First-principles data

Crystal & Space group & Case & Method & Remark & Calculated band gap [eV] & observed \\
\hline
CaAgAs & P-62m & - & WC & - & 0.00 & - \\
tetragonal CdCl$_{2}$ & P$\bar{4}$m2, no. 115 & isolated sheet, 3L & PBE0@PBE & doubtful: the cell may not be fully relaxed & 5.34 & bulk CdCl2 (R-3m): band gap = 6.4 eV (single crystal, near-normal-incidence reflectance) \\
Sn3Ge4SiC2 & Cm & - & DFT-PBEsol & - & 0.00 & - \\
L12 FeNi$_{3}$(111) surface & - & thickness t = 6.0 Å & vdW-DF-C09 & - & 0.00 & - \\